Simulation summary

Crystal & Symmetry & Case & measured & Functional & Remark & Result \\
\hline
TiAl3-type TaPd3 & - & Mo at the Pd position (site 1 of 2), on 1 of 27 sublattice sites & - & hybrid DFT (HSE06) & - & density of states N(E) averaged over approximately EF ± 0.4 eV 0.332 states/eV per atom \\
MgSc3Au2 & P4/mmm & - & - & PET-OMat-S (machine-learned potential) & - & average volume per atom 21 Å³ per atom \\
MgCoO3 & R-3 & N substituting for O, 1 in 24 & - & DFT (PBEsol) & - & total magnetization of the cell 7 Bohr magnetons; maximum spin magnetic moment on a single atom 0.742 Bohr magnetons \\
LuScS2Br2 & - & neutral vacancy on the Lu sublattice in a sheet, supercell size: 36 atoms & - & r²SCAN+D3(BJ) & doubtful: the moment doesn't fit the electron count, so bands are partly filled on this k-mesh & total magnetization of the cell 2.005 Bohr magnetons; maximum spin magnetic moment on a single atom 0.602 Bohr magnetons \\
RhNiCu2 & C2/m & (010) surface plane, 5.1 Å thick layer & - & DFT (PBEsol) & - & net spin moment 0.3 μ_B/atom \\
ordered Sc0.8Al0.2N & I4/m & Cd at the Sc position, on 1 of 12 sublattice sites & - & DFT (PBEsol) & - & substitution energy E_sub 6.4 eV \\
Ba2BO3Br & P-3m1 & Ge substituting for B, 1 in 6 & - & GW (G0W0@r²SCAN) & doubtful & theoretical largest spacing between adjacent energy levels near the Fermi level 2.695 eV \\
Ca2LaCu & P4mm & Ag at the Cu position, on 1 of 8 sublattice sites & - & WC & doubtful: it includes the strain energy of another functional's geometry & substitution energy E_sub -0.5 eV \\
SrCu2B2O6 & I4/mcm & - & a = 9.001, c = 6.655 Å (diffraction) & DFT (r2SCAN) & not the ground state & lattice constant a 9.018 Å; c-axis lattice parameter 6.646 Å \\
NaVF4 & P21/c & - & - & DFT (r2SCAN) & - & formation energy -3.2 eV/atom \\
ScHfCu & I4mm & - & - & r²SCAN+SOC & doubtful: it includes the strain energy of another functional's geometry & formation energy -0.1 eV/atom \\
NaCl-type YSb & - & - & density 5.97 g/cm³ (298 K) & DFT (PBEsol) & - & calculated density 6.115 g/cm³; mean NN distance 3.058 Å; mean interatomic distance between yttrium and its 6 nearest neighbouring atoms 3.058 Å \\